CdMnO2 (P4/mmm) was studied in r²SCAN+U, where its volume equals 12.2 Å³ per atom.

N<sub>2</sub>RbV (No. 122) was studied in PBE, where its volume equals 17.6 Å³ per atom.

Ca(OH)<sub>2</sub>·H<sub>2</sub>O (No. 26) was studied in r²SCAN+D3, where its volume equals 8.1 Å³ per atom.

Mg<sub>4</sub>MnO<sub>5</sub> (No. 187) was studied in r²SCAN+U, where its volume equals 9.6 Å³ per atom.

Within r2SCAN, LuPt<sub>2</sub>Si<sub>2</sub> (No. 69) is found to have a volume of 16.9 Å³ per atom. Experiment gives LuPt2Si2 (I4/mmm) a volume of 16.67 Å³/atom (diffraction).

AgBaSb<sub>2</sub>Zn (No. 129) was studied in r2SCAN, where its volume equals 27.9 Å³ per atom.

Cu2MgSnS4 (I-42m) was studied in HSE06, where its volume equals 20.9 Å³ per atom.

Within r2SCAN, Sr3Ta5O15 (P4/mmm) is found to have a volume of 13.6 Å³ per atom.

KPtSe (No. 187) was studied in r2SCAN, where its volume equals 25.8 Å³ per atom.

AlBiMg<sub>4</sub>Te<sub>4</sub> (No. 160) was studied in r2SCAN, where its volume equals 33.5 Å³ per atom.

Co3NiH (Pm-3m) was studied in PBEsol, where its volume equals 8.7 Å³ per atom.

Within r2SCAN, HfMoIr6 (Fm-3m) is found to have a volume of 14.8 Å³ per atom.